Calculated properties

Zr10AlCd6Sn (P-31m, trigonal) was studied in DFT (PBEsol), where its volume equals 21.0 Å³ per atom.
cubic Ba2BiTaO6 (Fm-3m) (+0.8% biaxial strain in the (001) plane) was studied in DFT (PBE), where its energy relative to the unstrained cell equals 1.537 meV/atom and its mean in-plane stress, positive in tension equals 2.143 GPa.
Within PBE+D3(BJ), 3R-MoSe2 (+0.75% biaxial strain in the (0001) plane) is found to have a hole mass (harmonic mean over directions) of 0.830 m_e, an energy relative to the unstrained cell of 1.376 meV/atom and a mean in-plane stress, positive in tension of 1.594 GPa. In the lab, MoSe2 (P63/mmc) shows a hole mass of 0.6 m_e (monolayer, 80 K, micro-ARPES).
Within DFT (PBEsol), MnFePtNi5 (P4/mmm) (-3% biaxial strain in the (100) plane) is found to have a lattice constant c of 6.890 Å, a density of 11.20 g/cm³, a mean distance to the nearest neighbour of 2.430 Å, a shortest distance from Mn to its first shell of neighbours of 2.423 Å, a longest distance from Mn to its first shell of neighbours of 2.542 Å and a strain normal to the (100) plane of 3.348 %.